Cr₅V₄ (I4/mmm) was studied in PET-OMat-S (machine-learned potential), where its V/N equals 12 A^3/atom.
ZnNiCoTi (I4̄m2) was studied in r²SCAN+rVV10, where its V/N equals 12 A^3/atom.
In experiments on SnSe (Fm-3m), the volume is 27.27 Å³/atom (diffraction). NaCl-type SnSe was studied in PBEsol, where its V/N equals 26 A^3/atom.
Within r²SCAN, Pt₄YSr₄ (C2/m) is found to have a V/N of 28 A^3/atom.
Within r²SCAN+rVV10, Zr₃SiS₈ (P3̄m1) is found to have a V/N of 22 A^3/atom.
Within r²SCAN+D3(BJ), Sc₂AsPS₈ (P1) is found to have a V/N of 22 A^3/atom.
Within SevenNet-0 (machine-learned potential), TiSbP₃ (Pm) is found to have a V/N of 18 A^3/atom.
Within PBEsol, SmLa₃N₄ (Pm3̄m) is found to have a V/N of 18 A^3/atom.
RuV₁₁ (Immm) was studied in r²SCAN, where its V/N equals 13 A^3/atom.
Within rVV10, ordered MoS₀.₅Te₁.₅ (C2/m) is found to have a V/N of 25 A^3/atom.
Within MACE-MPA-0 (machine-learned potential), NiYLa₂ (Pnma) is found to have a V/N of 29 A^3/atom.
Within PET-MAD-S 1.6 (machine-learned potential), GaPdY (Pnma) is found to have a V/N of 20 A^3/atom.
Li₃NaH₁₂Si₈O₂₄ (P1) was studied in PBEsol (remark: doubtful: the cell isn't fully relaxed), where its V/N equals 10 A^3/atom.
Within N12, Au₄Cs₂AsP (Amm2) is found to have a V/N of 33 A^3/atom.
When Ag3Sb (Pmm2) is measured, the volume is 18.69 Å³/atom (diffraction). Ag₃Sb (P6₃/mmc) was studied in r²SCAN-L, where its V/N equals 20 A^3/atom.
Measurements on Li3Sb (P63/mmc) find a volume of 19.88 Å³/atom (diffraction). α-Li₃Sb was studied in r²SCAN, where its V/N equals 20 A^3/atom.